Computed values

Crystal	Symmetry	Case	Functional	Remark	Result	measured
AlIn₂P₂Sb	P3m1, no. 156	using the In₂GaP₂Sb cell parameters	GGA-PBEsol	-	lowest zone-centre optic mode frequency (negative when imaginary) 36.22 cm-1	-
LaAgO₂	R3̄m, no. 166	-	HSE	-	computed direct gap Eg,dir 4.293 eV	-
RuMoHf₂	P4/mmm, no. 123	-	r²SCAN	-	mean density of states in a window of roughly ±0.2 eV centred on EF 0.808 states/eV per atom; average electron speed at the Fermi level 5.133 10⁵ m/s; ħω_p (directional average) 6.444 eV; bare in-plane plasma frequency ωp,ab 6.657 eV; Drude plasma energy ħω_p along the c axis 5.995 eV; (ρλ)_avg over directions 7.592 10⁻¹⁶ Ω m²	-
PtVTe₄	P3̄m1, no. 164	-	r2SCAN+rVV10	-	lowest zone-centre optic mode frequency (negative when imaginary) 29.58 cm-1	-
delafossite CuGaO2	R-3m	+0.5% biaxial strain in the (10-10) plane	GW (G₀W₀@PBEsol)	-	computed electronic band gap 2.07 eV	unstrained CuGaO2 (R-3m): band gap = 2.55 eV (powder, optical absorption)
Sn₄Cu₃	C2/m, no. 12	using the Au₃Sn₄ cell parameters	HSE	-	computed electronic band gap 0.00 eV	-
Ca3ZnO4	I4/mmm	-	vdW-DF	-	bulk modulus B 107 GPa	-
GaCdAsS	R3m, no. 160	-	PET-OMAD-S+D3(BJ) (machine-learned potential)	without LO-TO splitting	highest Γ-point phonon frequency 324 cm-1	-
PtTi₃B₄	Pmmm, no. 47	-	RPA@r2SCAN	-	ΔHf -0.99 eV per atom	-
Sc2As	P4/nmm	-	MACE-MPA-0 (machine-learned potential)	-	bulk modulus B 85 GPa	-
Pd3In	Pm-3m	-	PET-OMAD-S (machine-learned potential)	-	cell volume per atom 15.6 A^3/atom	-
VTaSi₄	Cm, no. 8	-	r²SCAN	-	mean density of states in a window of roughly ±0.2 eV centred on EF 0.545 states/eV per atom; ħω_p (directional average) 4.087 eV; (ρλ)_avg over directions 13.48 10⁻¹⁶ Ω m²	-
cubic perovskite TlMgF₃	-	-	HSE06+BSE	-	refractive index at λ = 589 nm from the Bethe–Salpeter equation 1.975	-
SrCu2O2	I41/amd	-	GGA-PBEsol	-	ΔHf -1.42 eV per atom	-
CeRbS₂	R3̄m, no. 166	+1.2% [11̄00] uniaxial strain	GGA-PBEsol	-	largest atomic spin magnetic moment 0.908 Bohr magnetons; energy difference ΔE with respect to the unstrained lattice 0.756 meV atom⁻¹; uniaxial normal stress (compression negative) 0.724 GPa	-
PtNi	R3̄m, no. 166	(101̄0) biaxial strain, ε∥ = +2.25%, ε⊥ = 0	r²SCAN	-	mean nearest-neighbour (NN) spacing 2.669 Å; shortest Ni nearest-neighbour distance 2.669 Å; d_max from Ni to its first coordination shell 2.760 Å	-
orthorhombic ScLaO₃	Pnma, no. 62	-	r2SCAN+D3(BJ)-ATM	without LO-TO splitting	highest Γ-point phonon frequency 676 cm-1	-
AlNiCoNb	F4̄3m, no. 216	1.5 GPa	optB86b-vdW	-	mean density of states in a window of roughly ±0.2 eV centred on EF 1.009 states/eV per atom; average electron speed at the Fermi level 2.102 10⁵ m/s; spin polarization around the Fermi energy -21.76 %; largest atomic spin magnetic moment 0.486 Bohr magnetons	-
HfNa₂O₃	C2/c, no. 15	-	r2SCAN+D3(BJ)	without LO-TO splitting	highest Γ-point phonon frequency 729 cm-1	-
cuprite Cu₂O	-	+3% [110] uniaxial strain, lateral dimensions fixed	B3LYP	-	computed direct gap Eg,dir 2.404 eV	unstrained Cu2O (Pn-3m): band gap = 2.2 eV (0 K)
Sn₃Ag	R3̄m, no. 166	-	r²SCAN	-	mean density of states in a window of roughly ±0.2 eV centred on EF 0.484 states/eV per atom; average electron speed at the Fermi level 10.66 10⁵ m/s	-
NiO2F2	P-1	-1.2% uniaxial strain along [010]	HSE	-	computed direct gap Eg,dir 2.229 eV	-
K2MnF2Cl4	I4/mmm	-	r²SCAN	-	electron band mass 1.08 m_e	-
InCuCd₂S₄	I4̄2m, no. 121	-	vdW-DF	-	ΔHf -0.71 eV per atom	-